bcc Mo (001), 9.4 Å slab by DFT (r2SCAN) => DOS within ~0.2 eV of E_F 0.890 states/eV per atom
trigonal GeSiCSn (112̄0) (P3m1), 3.7 Å slab by PBE+D3(BJ) => electron affinity 4.01 eV
rhombohedral GeSb₂Te₄ (R3̄m), neutral vacant Ge site, 28-atom supercell by SCAN => DOS within ~0.4 eV of E_F 0.425 states/eV per atom
trigonal NbSi₂C₃ (112̄0) (P3m1), 6.3 Å slab by DFT (r2SCAN) => ionization potential (IP) 4.32 eV
monoclinic BiSbTe₃ (P2/m), two-dimensional structure, layer count 2 by HSE06@PBE => ionization potential (IP) 4.87 eV
orthorhombic W₃Ta (010) (Cmmm), 9.0 Å slab by DFT (PBEsol) => DOS within ~0.2 eV of E_F 0.686 states/eV per atom
TaMoS2Se2 (P3m1), Te substituting for Se (next to 3 Mo), 1 in 8 by PBE+D3(BJ) => energy of substitution 0.58 eV
SnSi3 (P-3m1), (10-10) surface, 14.0 Å film, hydrogen-capped by DFT-LDA => ionization potential (IP) 4.26 eV
monoclinic CrMoO₅S (Pm) by DFT (PBE) (remark: doubtful) => hole conductivity effective mass (directional harmonic mean) 2.201 m₀
monoclinic Pt₃S₂Se₄ (010) (C2/m), 7.4 Å slab by DFT (PBE) => computed electronic band gap 0.00 eV
trigonal Al₂InSc₃N₆ (P3m1), neutral vacant N site (site 4 of 6), 48-atom supercell, elemental reference states by DFT (PBEsol) => formation enthalpy 1.79 eV
orthorhombic Mo₂WTa₂ (Fmmm) by DFT (PBEsol) => DOS within ~0.2 eV of E_F 0.539 states/eV per atom
R8 Ge (112̄0), H-capped slab of thickness 16.0 Å by PET-OMAD-S (machine-learned potential) => surface energy referenced to the bulk and molecular H₂ 0.456 J m-2
orthorhombic FeNi₃ (100) (Pmmn), 6.1 Å slab by DFT (PBE) => workfunction 5.01 eV
kotulskite (PdTe) (P6₃/mmc) by DFT-LDA => DOS within ~0.4 eV of E_F 0.514 states/eV per atom
PtSnTe₄, (110)-oriented slab, approximately 11 Å thick, {100} in cubic notation, with zirconium replacing the outermost platinum by DFT (PBEsol) => avg. NN distance r_NN 2.747 Å, geometric thickness (center to center of the outermost atoms) 9.401 Å, nearest-neighbor distance between a substituted site and the rest of the film 2.762 Å
tetragonal Al₃ScY₂La₂O₁₂ (P4̄) by MACE-MPA-0 (machine-learned potential) => highest Γ-point phonon frequency of the simulation cell 755.0 cm^-1
cubic NaI (F4̄3m) by PET-OMat-S (machine-learned potential) => cell volume per atom 46.0 Å3/atom [expt.: NaI (Fm-3m): volume 33.90 Å³/atom (diffraction)]
trigonal ZrSe₂ (P3̄m1), Sb incorporated on the Se sublattice, biaxial ε_∥ = +0.75% on (0001), doping level 1/18 by hybrid DFT (HSE06) => maximum local spin moment 0.104 μB
ZnO (P42/mnm), P substituting for O, 1 in 16 by DFT (r2SCAN) => total magnetic moment per cell 1 μB, maximum local spin moment 0.282 μB
tetragonal Ni₃Fe₃CoMn (P4̄m2) by DFT (r2SCAN) (remark: doubtful: it includes the strain energy of another functional's geometry) => formation energy -0.02 eV atom⁻¹
trigonal TaCr₃CN₃ (P3m1) by DFT (PBEsol) => lattice parameter along the a axis 2.763 Å, lattice constant c 10.56 Å
In2CTe (R3m), (11-20) surface, 5.9 Å film by DFT (PBEsol) => ionization potential (IP) 4.65 eV
GeSi3 (R3m) by DFT (PBE) => cell volume per atom 21.3 Å3/atom